1. wurtzite InP in P63mc: vdW-DF-cx calculated VBM–CBM gap 0.57 eV [expt.: InP (P63mc): band gap = 1.42 eV (nanostructure, 300 K, photoluminescence)]
2. Ga2Al2As3P in Fmm2: PW91 calculated VBM–CBM gap 1.10 eV
3. Sc3AlN4 in R-3m, (11-20) surface, 6.2 Å film: DFT-r2SCAN calculated VBM–CBM gap 1.52 eV
4. TaNbWC3 in I4mm, (110) surface, 4.4 Å film: MS2 calculated VBM–CBM gap 0.00 eV
5. SnPtS2Se2 in P2/m, sheet, 1 layer: PBE0@PBE calculated VBM–CBM gap 2.68 eV
6. HfZrSi2 in Pmn21, (100) surface, 7.5 Å film: DFT-PBEsol calculated VBM–CBM gap 0.00 eV
7. MgZnO2 in R3m, (11-20) surface plane, 8.1 Å thin film: DFT-PBE calculated VBM–CBM gap 1.84 eV [expt.: Mg0.5Zn0.5O (alloy): band gap = 4.5 eV (film, metastable solid solution)]
8. H2NiO2 in P-3m1, two-dimensional (2D) nanosheet, 3 monolayers: DFT (LDA) calculated VBM–CBM gap 0.95 eV [expt.: H2NiO2 (P-3m1): optical gap = 3.7 eV (approximate, p-type, discharged electrode material, optical absorption)]
9. chalcopyrite magnesium silicon nitride, (110) surface plane, 4.9 Å thin film: HSE06@PBE calculated VBM–CBM gap 3.20 eV [expt.: bulk MgSiN2 (wurtzite-type superstructure, orthorhombic, Pna21): band gap = 5.6 eV (powder, X-ray absorption and emission spectroscopy)]
10. Ge2Sc2Se5 in P-3m1: DFT-HSE06 calculated VBM–CBM gap 1.20 eV
11. PbSn in Pmma, (100) surface plane, 9.5 Å thin film: PBE+SOC calculated VBM–CBM gap 0.00 eV
12. CaCd3Ge in P4/nmm: rSCAN calculated VBM–CBM gap 0.00 eV